Computed values

crystal; space group; case; functional; remark; result; experimental value
calcium pyrovanadate; C2/m; -; r²SCAN; -; bulk modulus K 79 GPa; -
LiPbCuO4; Imma; -; r²SCAN; -; atomic volume 12.5 Å3/atom; -
K2CaHfSe4; P2/c; -; r²SCAN+rVV10; -; formation energy -1.78 eV atom⁻¹; -
mercury(II) bromide iodide; P4_2mc; -; HSE; -; theoretical direct band gap 2.08 eV; HgIBr (alloy, Cmc21): band gap = 2.7 eV (approximate absorption edge from UV-vis diffuse reflectance)
SmCuO3; Pnma; double counting: following, kelvin: 600; PBEsol+DMFT at 600 K, paramagnetic; "4f levels left out; 4f moments left out"; "DMFT spectral gap in the paramagnetic state 0.0 eV; DMFT mass renormalization 1.3; γ per formula unit (DMFT) 2.9 mJ/(mol K²); largest long-lived local moment along one axis in paramagnetic DMFT 0.1 μB; largest unscreened (instantaneous) local moment along one axis within DMFT 0.94 μB"; -
CrAu4; I4/m; -; r²SCAN; -; bulk modulus K 144 GPa; -
Ni2AlSi; P2_1; -; GGA-PBE; -; formation energy -0.57 eV atom⁻¹; -
FeNi3; P6_3/mmc; -; r²SCAN; -; formation energy -0.11 eV atom⁻¹; -
Y7FeI12; R-3; -; r²SCAN+rVV10; -; formation energy -1.36 eV atom⁻¹; -
CrMoBr6; Fdd2; -; r²SCAN+rVV10; -; atomic volume 29.3 Å3/atom; -
nickel metaborate; C2/c; -; r²SCAN+U; -; formation energy -2.26 eV atom⁻¹; -
SrAu2C4N4; P4/mmm; -; PET-MAD, harmonic (on a structure that the potential relaxed and DFT didn't); -; "MLIP-predicted lowest ω_opt(Γ) (< 0 if imaginary) 48 cm-1; highest zone-centre mode wavenumber from an ML force field neglecting LO/TO splitting 2153 cm-1; minimum phonon frequency over cell-doubling q-points with a machine-learned interatomic potential (negative values denote imaginary frequencies) -49 cm-1; frequency of the most unstable phonon mode with a machine-learned interatomic potential (negative, or 0 if all modes are stable) -49 cm-1; maximum phonon frequency (machine-learning potential) 2153 cm-1"; -
BaMn2P2; I4/mmm; -; r²SCAN+rVV10; -; "theoretical density 4.91 g cm⁻³; ΔE vs. competing phases -209 meV atom⁻¹; crystal binding energy relative to isolated atoms 4.31 eV atom⁻¹"; -
LuBiSe3; C2/m; -; vdW-DF3-opt2; -; formation energy -1.07 eV atom⁻¹; -
GdAgIn; P-62m; -; r²SCAN; -; atomic volume 23.6 Å3/atom; -
YNi2Al5; Immm; -; r²SCAN; -; "theoretical density 4.39 g cm⁻³; ΔE vs. competing phases 10 meV atom⁻¹; crystal binding energy relative to isolated atoms 4.53 eV atom⁻¹; density of states at the Fermi level 0.28 per eV per atom"; -
K2PtO2; Immm; -; HSE; -; theoretical direct band gap 3.75 eV; -
MnTiO4; P21/m; -; r²SCAN+U; -; theoretical energy band gap 2.15 eV; -
MnC2O5; Fdd2; -; GGA-PBE; -; atomic volume 17.7 Å3/atom; -
BeMn4Se5; I-4; -; r²SCAN+rVV10; -; formation energy -0.90 eV atom⁻¹; -
LaAuSn; F-43m; no spin; GGA-PBE; -; theoretical energy band gap 0.13 eV; -
NaLiNiF6; P321; -; r²SCAN+U; -; formation energy -2.34 eV atom⁻¹; -
MnSb2O6; P-31m; -; r²SCAN+rVV10; -; formation energy -1.71 eV atom⁻¹; -
KMnHO; I2_12_12_1; -; r²SCAN+rVV10; -; "largest altermagnetic band splitting 0.31 eV; mean altermagnetic spin-splitting energy ⟨ΔE⟩ 0.060 eV; E(lowest non-altermagnetic order) − E(lowest altermagnetic order) 23.0 meV per magnetic atom"; -